First-principles data

PET-OMat-S (machine-learned potential) predicts that Sc2Mn4SiGeC2 (space group Amm2) has a bulk modulus of 144 GPa.
DFT (PBEsol) gives MgLaYAl (space group F-43m) a density of states within about 0.4 eV of the Fermi energy of 0.735 states/eV per atom.
PBEsol+SOC predicts that W2Mn4GeSi (space group P4/mmm, no. 123) has a density of states within about 0.2 eV of the Fermi energy of 0.461 states/eV per atom.
DFT (r2SCAN) gives Sr4IrAg3 (space group R-3m, no. 166) an enthalpy of formation of -0.20 eV atom⁻¹.
vdW-DF predicts that MnPtCu2 (space group P4/mmm, no. 123) (under 2.5 GPa pressure) has a density of states within about 0.2 eV of the Fermi energy of 0.344 states/eV per atom, an average v_F of 5.039 10⁵ m/s, a spin polarization around the Fermi energy of -39.21 % and a largest local magnetic moment (spin contribution) of 3.957 μ_B.
MACE-MPA-0 (machine-learned potential) gives CsHfCl3 (space group P63/mmc, no. 194) a G_H of 10.96 GPa, a Young's modulus (Voigt–Reuss–Hill average) of 28.48 GPa, an elastic constant C11 of 31.83 GPa, an elastic constant C12 of 16.97 GPa, an elastic constant C13 of 13.40 GPa and an elastic constant C33 of 69.74 GPa.
PET-MAD-S 1.6 (machine-learned potential) predicts that Y2Ir6B (space group Fm-3m, no. 225) (+2% biaxial strain parallel to (001), zero out-of-plane strain) has an E(ε) − E(0) of 18.89 meV/atom and a half-trace of the in-plane stress tensor (compression negative) of 9.309 GPa.
PET-MAD-S 1.6 (machine-learned potential) gives ZnTiF6 (space group Fm-3m, no. 225) a G_H of 35.80 GPa, a Young's modulus (Voigt–Reuss–Hill average) of 94.74 GPa, an elastic constant C11 of 198.2 GPa, an elastic constant C12 of 34.85 GPa, an elastic constant C44 of 19.06 GPa and a ν (Hill average) of 0.323.
GW (G0W0 from r2SCAN) predicts that La2PbI2 (space group R-3m, no. 166) ((001)-plane biaxial strain: +0.5%) has a theoretical lowest direct bandgap of 0.949 eV and a median of the optical transition energies of 2.553 eV.
DFT (r2SCAN) predicts that Fe6InGaB (space group P-6, no. 174) (ferromagnetic configuration) has a magnetization M of 1.70 μB/atom.
DFT (PBEsol) predicts that MgZnSSe (space group Pm, no. 6) ((001)-plane biaxial strain: -0.8%) has a lowest Γ-point phonon frequency excluding acoustic modes (imaginary reported as negative) of 55.98 1/cm, a relative permittivity ε_r (electronic contribution, averaged over directions) of 5.495 and a static refractive index n(0) averaged over directions of 2.344.
DFT (r2SCAN) gives GdSb2O4Cl (space group P4/mmm, no. 123) (remark: without LO-TO splitting) a highest-frequency Γ mode without LO–TO splitting of 556 1/cm.
DFT (PBEsol) predicts that Co4Al3Si (space group P4/mmm) (at 10 GPa) has a volume of 10.6 A^3/atom.
DFT (PBEsol) predicts that Mg2HgCdTe4 (space group P3m1, no. 156) has an onset energy of strong light absorption (abs. coeff. 10/μm) of 2.210 eV, a reflectance (589 nm) of 28.67 %, a RI at 589 nm of 3.253, an Im(ñ) at 589 nm of 0.392, a RI at 193 nm of 1.327 and an Im(ñ) at 193 nm of 2.201.
hybrid DFT (HSE06) gives InGaS3 (space group P61, no. 169) (under 4.5 GPa pressure) a theoretical band gap of 3.41 eV. Experimentally, InGaS3 (P61) at ambient pressure has a band gap of 2.73 eV (imaging spectroscopic ellipsometry).
DFT (PBEsol) predicts that Sc9In3N2 (space group P-3m1, no. 164) has an enthalpy of formation of -0.96 eV atom⁻¹.
DFT (PBEsol) gives Y4PAsSb2 (space group P2/m, no. 10) an enthalpy of formation of -1.39 eV atom⁻¹.
DFT (r2SCAN) predicts that pyrochlore Bi2Sn2O7 (space group Fd-3m) (-2% biaxial strain in the (110) plane) has an E(ε) − E(0) of 10.97 meV/atom and a half-trace of the in-plane stress tensor (compression negative) of -6.281 GPa.
r2SCAN+rVV10 predicts that TlSe-type InGaSe2 (space group I4/mcm) (+3.6% biaxial strain in the (001) plane) (remark: doubtful: the gap is so narrow that the bands may be crossed or inverted) has a theoretical lowest direct bandgap of 0.211 eV.
SevenNet-0 (machine-learned potential) gives RuCo3Ni2 (space group Amm2) a bulk modulus of 183 GPa.
r2SCAN+D3(BJ) predicts that Sn2CdS3 (space group I4/mmm, no. 139) (I4/mmm atomic arrangement) has a density of states within about 0.4 eV of the Fermi energy of 0.061 states/eV per atom.
AM05 gives Ag5Al4 (space group P-1, no. 2) (under uniaxial strain of +0.75% in the [001] direction) a density of states within about 0.2 eV of the Fermi energy of 0.218 states/eV per atom.
PBEsol+SOC gives Ca2Ni3 (space group P-3m1, no. 164) (using the Sr2Ni3 cell parameters) a density of states within about 0.2 eV of the Fermi energy of 0.940 states/eV per atom.
PET-OMat-S (machine-learned potential) predicts that Zn8SeS3Te4 (space group C2) (remark: without LO-TO splitting) has a highest-frequency Γ mode without LO–TO splitting of 274 1/cm.